Calculated properties

Calculations on PbPoS₃ in Pnma, no. 62 with r²SCAN yield a total magnetic moment per atom of 0.0 μB/atom.

With PBE, we obtain for Cs₃BiTe₃ in R3c, no. 161 a volume of 53 Å3/atom.

Calculations on CaHSI in P63mc with r2SCAN+rVV10 yield a formation energy per atom of -1.4 eV/atom.

With r2SCAN+U+rVV10, we obtain for BeCrF₄ in C2/c, no. 15 (remark: the magnetic order is undecided) a maximum magnetic moment on an individual atom of 3.06 μB, a volume magnetization μ0M of 0.62 T and a magnetic energy difference ΔE = E_other − EFM (lowest-energy other order) of 0.0 meV per magnetic atom.

Calculations on LiNi₂In in Fm3̄m, no. 225 with r²SCAN yield a maximum magnetic moment on an individual atom of 0.25 μB, a volume magnetization μ0M of 0.09 T, an unsigned degree of spin polarisation at EF of 32 % and a magnetic energy difference ΔE = E_other − EFM (lowest-energy other order) of 8 meV per magnetic atom.

Calculations on aluminum thiophosphate in P222, no. 16 with r²SCAN yield a volume of 27 Å3/atom. In the lab, it shows a volume of 23.99 Å³/atom (diffraction).

With PBE, we obtain for NaCoAsO₄ in P2₁, no. 4 a maximum magnetic moment on an individual atom of 2.32 μB, a volume magnetization μ0M of 0.00 T and a magnetic energy difference ΔE = E_other − EFM (lowest-energy other order) of -8 meV per magnetic atom.

Calculations on RbKCu₂F₆ in P4/nbm, no. 125 with r²SCAN yield a total magnetic moment per atom of 0.0 μB/atom.

With r2SCAN+rVV10, we obtain for cesium platinide in P6₃/mmc, no. 194 a calculated minimum vertical gap between the valence and conduction bands of 2.07 eV.

With r2SCAN+rVV10, we obtain for Ruddlesden-Popper BaLa₂Fe₂O₇ a maximum magnetic moment on an individual atom of 3.71 μB, a volume magnetization μ0M of 0.00 T and a magnetic energy difference ΔE = E_other − EFM (lowest-energy other order) of -344 meV per magnetic atom.

Calculations on trifluorosilane in P2₁/c, no. 14 with r2SCAN+D4 yield a volume of 14 Å3/atom.

Calculations on Li₃EuMoN₄ in P4̄3m, no. 215 with PBEsol with Hubbard-I f levels yield a calculated band gap in the Hubbard-I approximation (zero or set by a 4f level) of 1.3 eV.

With r²SCAN, we obtain for CaLuRu₄Ge₄ in P4/mmm, no. 123 a volume of 18 Å3/atom.

Calculations on Mn₂CoAl₃ in P4/mmm, no. 123 with r²SCAN yield a volume of 13 Å3/atom.

Calculations on tungsten trifluoride in R3̄c, no. 167 with r²SCAN yield a theoretical density of 7.11 g/cm³ and a cohesive energy of 4.85 eV/atom.

Calculations on TmMnGe in P4/nmm, no. 129 with r²SCAN yield a volume of 19 Å3/atom. When TmMnGe (P-62m) is measured, the volume is 19.01 Å³/atom (diffraction).

Calculations on TlFe₂S₂ in Cmcm, no. 63 with r²SCAN yield a volume of 20 Å3/atom.

Calculations on Mg₃TaO₃F₅ in Pmm2, no. 25 with r²SCAN yield a formation energy per atom of -3.5 eV/atom.

Calculations on Lu₂IrIn in Fm3̄m, no. 225 with r²SCAN yield a theoretical density of 12.84 g/cm³, a cohesive energy of 5.23 eV/atom and a total DOS at the Fermi energy of 0.46 per eV per atom.

Calculations on PbMnCl₆ in R3̄, no. 148 with r2SCAN+U yield a calculated minimum vertical gap between the valence and conduction bands of 0.89 eV.

With r2SCAN+rVV10, we obtain for Tl₃VSe₄ in I4̄3m, no. 217 a reaction energy for release of solid selenium of 0.59 eV per Se atom and a weight loss as selenium in the first decomposition step of 9.4 %.

With PBE, we obtain for HoOs₂Si₂ in I4/mmm, no. 139 a volume of 17 Å3/atom. Experiment gives it a volume of 16.45 Å³/atom (diffraction).

Calculations on Mg₄Mn₂As₂Te₃ in I4̄m2, no. 119 with HSE06 yield a calculated minimum vertical gap between the valence and conduction bands of 1.91 eV.

Calculations on TaNiIr2 in Cmcm with r²SCAN yield a theoretical density of 18.48 g/cm³, an E_compound − E_competing phases of 35 meV/atom, a cohesive energy of 7.30 eV/atom and a total DOS at the Fermi energy of 0.53 per eV per atom.